Calculated properties

crystal	space group	case	theory	remark	highest optical phonon frequency at Γ [cm⁻¹]	measured
O4ScSr2	I4/mmm, #139	-	SevenNet-0 (machine-learned potential)	without LO-TO splitting	498	-
BMg3N3	P4/mmm, #123	-1% uniaxial strain parallel to [001]	PET-OMAD-S (machine-learned potential)	without LO-TO splitting	1748	-
Ir3LiTi2	P4/mmm, #123	-	PBEsol	without LO-TO splitting	545	-
tetragonal FeSi2	-	-2% uniaxial strain parallel to [001]	LDA	without LO-TO splitting	598	-
Au2STe2	C2/m, #12	-	PBEsol	without LO-TO splitting	305	-
Bi4Se3	R-3m, #166	-	rVV10	without LO-TO splitting	156	-
AuF4K	I4/mcm, #140	-	SevenNet-l3i5 (machine-learned potential)	without LO-TO splitting	541	-
CaScSeS	R3m	-	HSE06	without LO-TO splitting	298	-
GeO4Zr	I41/amd, #141	-	PBEsol	without LO-TO splitting	882	GeO4Zr (I41/a): highest zone-centre phonon 802 cm⁻¹ (powder, Raman spectroscopy)
Cs2MgPbSe4	I-42m, #121	-	HSE06	without LO-TO splitting	270	-
Cd5HgSSe5	R3, #146	-	Stillinger-Weber (force field)	without LO-TO splitting	343	-
CdSe2Sn2Te	P3m1, #156	(0001) biaxial strain, ε∥ = +3%, ε⊥ = 0	PET-MAD-S 1.6 (machine-learned potential)	without LO-TO splitting	147	-